| Compound | Space group | Case | Theory | Result | experiment |
|---|---|---|---|---|---|
| SrLa₂O₄ | Fd3̄m | - | a search for surface states (r²SCAN) | theoretical extension of empty surface states into the gap from the conduction band edge 0.52 eV; theoretical extent of occupied surface states into the band gap 0.50 eV; theoretical portion of the bandgap spanned by surface states 1.03 eV | - |
| cubic Ag₂O | - | non-spin-polarized | r²SCAN+U | volume per atom 17.9 Å³/atom | Ag2O (Pn-3m): volume = 17.98 Å³/atom (diffraction) |